2H-molybdenum ditelluride (space group P6₃/mmc), nanosheet, 1 monolayer
functional: PBE0@PBE
electron affinity: 3.02 eV
measured: MoTe2 (P63/mmc): electron affinity 4.14 eV (film, 5.6 nm, UPS valence edge combined with the Tauc gap)

(112̄0)-oriented Ge₃SSeTe surface (space group P3m1), slab thickness = 4.0 Å
functional: r²SCAN
ionization energy: 5.04 eV

TiSSe (space group P6₃mc)
functional: PBE+D3(BJ)
lattice constant a: 3.418 Å
lattice constant c: 11.79 Å
density: 4.425 g/cm³
mean distance to the nearest neighbour: 2.452 Å
mean spacing of the layers: 5.895 Å

TiMnPd2Sb2 (space group R3m), neutral Sb vacancy (site 2 of 2), 24-atom cell, from the pure elements
functional: LDA
defect formation energy: 3.82 eV

(112̄0)-oriented ordered HgS₀.₅Te₀.₅ surface (space group R3m), slab thickness = 8.7 Å
functional: LDA
surface energy: 0.21 J/m2

Na2HgO2, (110) film, about 7 Å thick, with Pb for the outermost Hg
functional: PBE+D3(BJ)
electron affinity: 2.90 eV

(0001)-oriented Ni₂In₃ surface (space group P3̄m1), slab thickness = 5.3 Å
functional: PW91
density of states within about 0.2 eV of the Fermi level: 0.678 states/eV per atom

(001)-oriented orthorhombic SRO surface, slab thickness = 5.5 Å
functional: r²SCAN
density of states within about 0.2 eV of the Fermi level: 0.841 states/eV per atom

GaAlSb2 (space group P3m1), neutral Sb vacancy (next to 1 Al and 3 Ga), 36-atom cell
functional: HSE06
remark: doubtful
net spin moment of the cell: 1 μB

(112̄0)-oriented ordered ZnS₀.₅Se₀.₅ surface (space group P3m1), slab thickness = 9.6 Å
functional: LDA
ionization energy: 6.02 eV

ZrTa₂C₃ (space group Immm)
functional: PBE
density of states within about 0.2 eV of the Fermi level: 0.294 states/eV per atom

(111)-oriented vacancy-ordered double perovskite cesium tin(IV) iodide surface, slab thickness = 13.3 Å
functional: PBEsol+D3
remark: doubtful: it includes the strain energy of another functional's geometry
surface energy: 0.19 J/m2

(101̄0)-oriented hexagonal gallium nitride surface, slab thickness = 8.3 Å
functional: PBEsol
calculated band gap: 1.65 eV
measured: bulk GaN (2H, P63mc): band gap 3.4 eV

(112̄0)-oriented KSr₂AsI₂ surface (space group P6̄m2), slab thickness = 4.5 Å
functional: PBEsol
mean distance to the nearest neighbour: 3.141 Å
distance between the film's outermost nuclei: 2.500 Å
shortest distance between two atoms: 2.926 Å

ordered In₀.₅Ga₀.₅Se₀.₅Te₀.₅ (space group R3m), nanosheet, 1 monolayer
functional: r2SCAN+D3(BJ)
remark: doubtful
ionization energy: 6.10 eV

TaWMo (space group P3m1)
functional: PBEsol
density of states within about 0.2 eV of the Fermi level: 0.471 states/eV per atom

FeB-type titanium monosilicide (space group Pnma)
functional: LDA
energy of formation: -0.84 eV/atom
measured: formation enthalpy -39.2 kcal/mol, or -0.85 eV/atom (orthorhombic)

Pb2SSe (space group R-3m), (11-20) surface, 4.2 Å film
functional: LDA
remark: doubtful: it includes the strain energy of another functional's geometry
surface energy: 0.43 J/m2

InGa₂Al₃As₂P₄ (space group P1)
functional: HSE06
calculated widest gap near the Fermi level: 2.040 eV
calculated gap between filled and empty levels: 2.040 eV

(010)-oriented CoPtNi surface (space group Imm2), slab thickness = 7.2 Å
functional: PBEsol
density of states within about 0.2 eV of the Fermi level: 1.346 states/eV per atom
spin polarisation near the Fermi level: -72.45 %
largest spin moment on one atom: 2.017 μB

ordered Hf₀.₅Ti₀.₅IrSi₂ (space group Pm), zinc replacing silicon (site 4 of 4), 25% Zn-doped, at a (001) biaxial strain of +2% (ordered structure's axes)
functional: AM05
density of states within about 0.4 eV of the Fermi level: 0.415 states/eV per atom

Co (space group Fm-3m), (111) surface, 16.0 Å film
functional: PBE
work function: 3.95 eV
measured: Co (fcc, Fm-3m): work function 5 eV

RuCo (space group P2/m)
functional: MACE-MPA-0 (machine-learned potential)
energy of formation: 0.17 eV/atom

NiAl2 (space group P-3m1), (11-20) surface, 11.1 Å film
functional: PBEsol
surface energy: 1.60 J/m2